Calculated properties

At the HSE level, BaPd2S4 (P21/m) (+1.6% biaxial strain in the (001) plane) shows a theoretical band gap of 1.76 eV.
At the B1WC level, AgAuZnSiS4 (I-4) (+2% biaxial strain in the (001) plane) shows a theoretical band gap of 1.77 eV.
According to PBEsol+DMFT, Fe1 Mg1 Pd6 (Cmmm) has a theoretical band gap of 0.00 eV.
According to HSE, Ag5Au2 (I4/mmm) (-1% biaxial strain in the (100) plane) has a theoretical band gap of 0.00 eV.
At the HSE12s level, Ir1 Ni2 Ta1 (P4/mmm) shows a theoretical band gap of 0.00 eV.
According to LDA, Fe2Al (P-3m1) has a theoretical band gap of 0.00 eV.
At the HSE level, Mg1 O4 Sr3 (Pm-3m) (remark: doubtful) shows a theoretical band gap of 3.54 eV.
At the HSE level, Al2 S1 Se1 Te1 (Cm) (lattice parameters set to Ga2SSeTe values) shows a theoretical band gap of 2.19 eV.
According to HSE06+D3, Br4 Cl2 La1 Lu1 (C2) has a theoretical band gap of 5.39 eV.
According to EV93, C10H8N6 (P21/c) has a theoretical band gap of 3.17 eV.
According to HSE, Al1 Cr2 In1 Se6 (Cm) (antiferromagnetic order between adjacent (001) planes) has a theoretical band gap of 1.55 eV.
At the HSEsol level, La2 Ni1 O6 Zr1 (R-3) (remark: not the ground state) shows a theoretical band gap of 4.81 eV.
At the MGGAC level, V5MnFe4 (P4/mmm) (remark: doubtful) shows a theoretical band gap of 0.00 eV.
According to evGW0@r2SCAN, AgCuBi2O2S2 (P-4m2) has a theoretical band gap of 1.16 eV.
According to HSE, O6 Sr1 Ta2 (C2/m) (ε_biax = +0.5% in the (100) plane) has a theoretical band gap of 5.73 eV. Experimentally, unstrained O6 Sr1 Ta2 (Pnma) has a band gap of 4.4 eV (powder, diffuse-reflection absorption spectroscopy).
At the vdW-DF2 level, I1 N1 U1 (P4/nmm) (remark: doubtful) shows a theoretical band gap of 0.00 eV.
According to r²SCAN, In3Al2N2P3 (R3m) has a theoretical band gap of 0.00 eV.
According to MS-PBEl, zircon LuVO4 has a theoretical band gap of 3.18 eV. Experimentally, it has a band gap of 3.8 eV (single crystal).
According to HSE, Cd1 Nb2 O6 (C2/m) (-3.6% biaxial (001) strain at constant perpendicular cell length) has a theoretical band gap of 4.69 eV.
At the HSE06@PBE level, Ag6SbPS6 (R3) shows a theoretical band gap of 1.72 eV.
According to HSE, Pd1 Sb3 Sc2 (P-4m2) (ε_biax = -0.75% in the (001) plane) has a theoretical band gap of 0.00 eV.
At the optB88-vdW level, Ag4 Cu1 In3 (P3m1) (ε_biax = +0.8% in the (11-20) plane) shows a theoretical band gap of 0.00 eV.
According to PBEsol+DMFT, Ba2Fe2O7 (Fd-3m) has a theoretical band gap of 0.00 eV.
According to HSE06+D3(BJ), C2H6Cd (P21/c) (under an applied pressure of 6 GPa) has a theoretical band gap of 4.84 eV.